First-principles data

Formula & Symmetry & System & experiment & Method & Remark & Result \\
\hline
PdPtTe₂S₂ & Pm, No. 6 & biaxially strained by -0.8% in the (001) plane & - & r2SCAN+D3(BJ) & - & distance from sulfur to the furthest atom in its first coordination sphere 2.608 Å; ε⊥ (normal to the (001) plane) -0.232 % \\
InScSe₃ & P3m1, No. 156 & - & - & PBE+D3(BJ) & - & formation energy -0.92 eV atom⁻¹ \\
GeSi₃O₈ & C2, No. 5 & biaxially strained by +1.6% in the (001) plane & - & HSE06@PBE & - & calculated minimum direct band gap 6.690 eV \\
InCuAg & Imma, No. 74 & - & - & DFT (PBE) & doubtful: it includes the strain energy of another functional's geometry & formation energy 0.07 eV atom⁻¹ \\
Ti₂CaBaO₆ & P4/mmm, No. 123 & - & - & DFT (PBEsol) & - & calculated minimum direct band gap 2.116 eV \\
TiSiC₂ & R3m, No. 160 & +2.4% [0001] uniaxial strain & - & DFT-LDA & - & cell volume per atom 11.4 Å^3/atom \\
wurtzite CdTe & - & +0.5% [1-100] uniaxial strain & - & DFT (PBE) & - & lowest ω_opt(Γ) (< 0 if imaginary) 27.22 1/cm \\
rock-salt RbI & - & at a pressure of 3 GPa & RbI (Fm-3m) at ambient pressure: electron mass 0.365 mₑ (the bare band mass, the polaron's being 0.72) & r2SCAN meta-GGA & doubtful & average electron effective mass 0.32 m₀ \\
GaAgO₂ & P3m1, No. 156 & - & - & r2SCAN meta-GGA & doubtful & mean density of states in a window of roughly ±0.2 eV centred on EF 0.107 states/eV per atom \\
GeSi₅N₈ & Pm, No. 6 & ε = +3% along [010], all other strain components zero & - & DFT (PBE) & - & mean nearest-neighbour (NN) spacing 1.760 Å; minimum first-shell distance around Si 1.733 Å; distance from silicon to the furthest atom in its first coordination sphere 1.797 Å \\
WMoSe4 & - & sheet, +1% biaxial strain in its plane & - & Stillinger-Weber (force field) & - & total energy per atom referenced to zero strain 2.741 meV/atom; average in-plane stress (tensile positive) 1.382 N/m \\
NiKNaF₄ & I4mm, No. 107 & biaxially strained by +2.4% in the (001) plane & - & DFT (PBEsol) & - & cell length a 4.051 Å; cell length c 12.19 Å; mass per unit volume 3.266 g cm⁻³; mean nearest-neighbour (NN) spacing 2.103 Å; minimum first-shell distance around Na 2.372 Å; distance from sodium to the furthest atom in its first coordination sphere 2.872 Å \\
Co₄GeSi₃ & P2₁, No. 4 & at a pressure of 7.5 GPa & - & DFT (PBE) & - & cell length a 6.249 Å; length of lattice vector b 4.432 Å; cell length c 6.285 Å; mass per unit volume 7.491 g cm⁻³; mean nearest-neighbour (NN) spacing 2.312 Å; minimum first-shell distance around Co 2.293 Å \\
Zn₂CdMgSe₄ & Pm, No. 6 & - & - & HSE06@PBE & - & calculated bandgap 2.08 eV \\
SnSi₂O₆ & C2, No. 5 & biaxially strained by -2.25% in the (001) plane & - & CHGNet 0.3.0 (machine-learned potential) & - & total energy per atom referenced to zero strain 1.411 meV/atom; ⟨σ∥⟩ (tension positive) -0.788 GPa \\
Rh₃Pt₅ & I4/mmm, No. 139 & biaxially strained by +1% in the (001) plane & - & DFT-LDA & - & mean density of states in a window of roughly ±0.2 eV centred on EF 1.721 states/eV per atom; total energy per atom referenced to zero strain 3.122 meV/atom; ⟨σ∥⟩ (tension positive) 3.583 GPa \\
Al₂Hf₃Ba₃N₂ & P-4m2, No. 115 & - & - & r2SCAN+rVV10 & doubtful: it includes the strain energy of another functional's geometry & formation energy -0.31 eV atom⁻¹ \\
ZnHgSiSe₄ & I-4, No. 82 & - & - & PET-OMAD-S (machine-learned potential) & - & cell volume per atom 25.2 Å^3/atom \\
zinc-blende GaAs & F-43m, No. 216 & -3% [111] uniaxial strain & - & PBE+D3(BJ) & - & lowest ω_opt(Γ) (< 0 if imaginary) 271.2 1/cm \\
NiAg & P4/mmm, No. 123 & - & - & LDA (VWN) & - & net magnetization 0.13 Bohr magnetons per atom \\
Sr2FeO3F & P4/nmm & spins ferromagnetic & - & WC & doubtful & mean density of states in a window of roughly ±0.4 eV centred on EF 0.320 states/eV per atom; spin polarization around the Fermi energy -59.15 % \\
NdGaGe & P-6m2 & - & - & r2SCAN meta-GGA & not the ground state & calculated bandgap 0.00 eV \\
Pt₂SrCaO₆ & P-6m2, No. 187 & - & - & DFT (PBEsol) & - & cell volume per atom 13.5 Å^3/atom \\
low-temperature 4H-MnSrO₃ & - & biaxially strained by +3% in the (001) plane & MnSrO3 (C2221): ordered moment 2.27 μB (for Mn, at a low temperature, by neutron diffraction, on a powder) & DFT (PBE) & not the ground state & maximum local spin moment 2.787 μ_B \\
Cr₂InAgO₈ & I-4, No. 82 & biaxially strained by +0.8% in the (001) plane & - & DFT (PBE) & doubtful & ε⊥ (normal to the (001) plane) -1.174 % \\
Ga₂In₃P₅ & I-4m2, No. 119 & ε = +2.4% along [100], all other strain components zero & - & DFT (PBE) & - & orientationally averaged effective hole mass (harmonic average) 0.125 m₀; total energy per atom referenced to zero strain 4.874 meV/atom; uniaxial stress (tension positive) 2.725 GPa \\
YLa₃O₆ & Cm, No. 8 & biaxially strained by -1% in the (001) plane & - & PET-OMat-S (machine-learned potential) & - & cell volume per atom 15.7 Å^3/atom \\
rock-salt SrSe & - & - & bulk modulus 45.2 GPa (powder) & PET-MAD-S 1.6+D3(BJ) (machine-learned potential) & - & bulk modulus 46 GPa \\
W2SbP2 & P63/mmc & - & - & r2SCAN+rVV10 & - & mean density of states in a window of roughly ±0.2 eV centred on EF 0.649 states/eV per atom \\
NiCo₄Fe₅ & R-3m, No. 166 & biaxially strained by +2.25% in the (0001) plane & - & DFT (PBEsol) & - & maximum local spin moment 2.731 μ_B; ⟨σ∥⟩ (tension positive) 9.310 GPa \\
ZnAl & P4/mmm, No. 123 & - & - & PET-MAD-S 1.6 (machine-learned potential) & - & lowest ω_opt(Γ) (< 0 if imaginary) 174.9 1/cm \\
ZnHgSTe & R3m, No. 160 & at a pressure of 2 GPa & - & r2SCAN meta-GGA & - & lowest ω_opt(Γ) (< 0 if imaginary) 29.23 1/cm \\